First-principles data

rhombohedral YMn₃Al₃GaO₁₂ in R3̄ (spins parallel) was studied in PBEsol, where its volume equals 9.4 Å³/atom.

Within PBEsol, orthorhombic Cs₄Ag₂AsP in Amm2 is found to have a hole mass (harmonic mean over directions) of 0.928 m_e.

Sc3Rh2Pt in P4/mmm was studied in r2SCAN, where its lattice constant a equals 3.228 Å and its mean distance to the nearest neighbour equals 2.798 Å.

monoclinic CuSiS₂Se in C2/m was studied in rev-vdW-DF2, where its volume equals 20.6 Å³/atom.

orthorhombic C₂H₆Br₅SeTa in Cmc2₁ (at 1 GPa) was studied in r²SCAN+D3(BJ), where its longest distance from C to its first shell of neighbours equals 1.087 Å and its change in volume equals -7.212 %.

Within r2SCAN, orthorhombic Ce₂FeGe₄ in Amm2 (-1% uniaxial strain along [100]) is found to have a density of states within about 0.2 eV of the Fermi level of 1.049 states/eV per atom, a spin polarisation near the Fermi level of 24.17 % and a largest spin moment on one atom of 1.788 μB.

monoclinic Ba₂SnO₂S₂ in P2₁/m was studied in r2SCAN, where its onset of strong absorption (10 per μm) equals 3.730 eV, its reflectance at 589 nm equals 14.82 %, its refractive index at 589 nm equals 2.252, its extinction coefficient at 589 nm equals 0.000, its refractive index at 193 nm equals 2.226 and its extinction coefficient at 193 nm equals 1.469.

Within HSE06, cubic cobalt monosilicide in P2₁3 (on the lattice of VSi) is found to have a bulk modulus of 39 GPa. Experimentally, unstrained CoSi (P213) has a bulk modulus of 207 GPa.